Within PBEsol, TaMo [#221] is found to have an intrinsic resistivity at 300 K of 4.1 micro-ohm cm. Within PBEsol, GaAlAs2 [#156] (P = 8 GPa) is found to have a cell volume per atom of 21.0 Å^3/atom. Within PBE, AgAl3 [#65] is found to have an average DOS within approximately ±0.2 eV of the Fermi level of 0.358 states/eV per atom. Within PBE+D3(BJ), zinc(II) selenide (P = 0.5 GPa) is found to have an electron effective mass of 0.10 m0. In experiments on ZnSe (F-43m) at ambient pressure, the electron mass is 0.13 m_e. Within EAM (force field), TiAl [P-3m1] (4 + 4 superlattice) is found to have a cell volume per atom of 17.6 Å^3/atom. rock-salt NaCl [Fm-3m] (-0.8% uniaxial strain along [110]) was studied in PBEsol, where its cell volume per atom equals 21.8 Å^3/atom. When unstrained NaCl (Fm-3m) is measured, the volume is 22.43 Å³/atom (298 K, diffraction). Within HSE06@PBE, gallium(III) phosphide (+0.8% (001) biaxial strain) is found to have a calculated smallest direct gap of 2.640 eV. When unstrained GaP (F-43m) is measured, the smallest direct gap is 2.78 eV (E0 end point of the alloy series). Within PET-OMAD-S (machine-learned potential), HfWAlC [#187] is found to have an incompressibility of 170 GPa.